Computed values

At the HSE06 hybrid DFT level, Al5PBi2Sb2 (space group Imm2) shows a calculated smallest direct gap of 1.090 eV.
According to mBJ, HgPb3Se3Te (space group R3m) (external pressure of 4 GPa) has a calculated smallest direct gap of 0.557 eV.
According to SCAN0, Ba2SeH2 (space group I4/mmm) (on the lattice of Sr2SeH2) has a calculated smallest direct gap of 3.850 eV.
According to GW (G0W0 from HSE06), BaHfAs2O8 (space group C2/m) has a calculated smallest direct gap of 7.291 eV.
According to HSE06 hybrid DFT, Ag2SnGeBr6 (space group R3) (ε = -4.5% along [0001], all other strain components zero) has a calculated smallest direct gap of 3.509 eV, an energy relative to the unstrained cell of 2.597 meV/atom and a uniaxial stress, positive in tension of -0.563 GPa.
At the r2SCAN0+SOC level, HP-Bi2O3 (space group P31c) (+1.6% biaxial strain parallel to (0001)) shows a calculated smallest direct gap of 3.725 eV, an energy relative to the unstrained cell of 2.717 meV/atom and a mean in-plane stress, positive in tension of 1.633 GPa. Experimentally, unstrained Bi2O3 (β, tetragonal, P-421c) has a band gap of 2.58 eV.
According to ωB97X, Sn2O3 (space group R-3) (+1.2% biaxial strain parallel to (0001)) has a calculated smallest direct gap of 7.777 eV.
At the DFT (PBEsol) level, GaAl2N3 (space group I-4m2) (-3% [001] uniaxial strain) shows a calculated smallest direct gap of 3.217 eV. In the lab, GaAl2N3 (alloy, P63mc) shows a band gap of 4.87 eV (film, optical transmittance and reflectance).
At the HSE06 hybrid DFT level, Na2InGaS4 (space group I-4) (on the lattice of Na2InGaSe4) shows a calculated smallest direct gap of 2.935 eV.
At the DFT-LDA level, CsK2ScP2O8 (space group P-3m1) (-2.4% [11-20] uniaxial strain) shows a calculated smallest direct gap of 4.270 eV.
At the HSE06 hybrid DFT level, Be2SnPbP4 (space group I-4) shows a calculated smallest direct gap of 1.196 eV.
At the GLLB-SC level, chalcopyrite MgSiN2 (ε = +4.5% along [110], all other strain components zero) shows a calculated smallest direct gap of 6.615 eV. In the lab, MgSiN2 (Pna21) shows a smallest direct gap of 6.35 eV (film, optical transmittance).
According to HSE06 hybrid DFT, LaScO3 (space group P-6m2) has a calculated smallest direct gap of 3.380 eV and a hole mass (harmonic mean over directions) of 1.485 m_e. In experiments on LaScO3 (Pnma), the band gap is 6.0 eV (onset of optical conductivity).
At the DD-r2SCANH level, BaSnTeO6 (space group P-6c2) (at the lattice parameters of BaGeTeO6) shows a calculated smallest direct gap of 7.130 eV.
According to HSE06 hybrid DFT, Cs2O (space group Fm-3m) (on the lattice of Rb2O) has a calculated smallest direct gap of 3.082 eV. Experiment gives unstrained Cs2O (R-3m) a smallest direct gap of 2.2 eV (powder, 4.2 K, optical absorption).
At the HSE06 hybrid DFT level, Cd2HgZnTe4 (space group P3m1) shows a calculated smallest direct gap of 0.982 eV.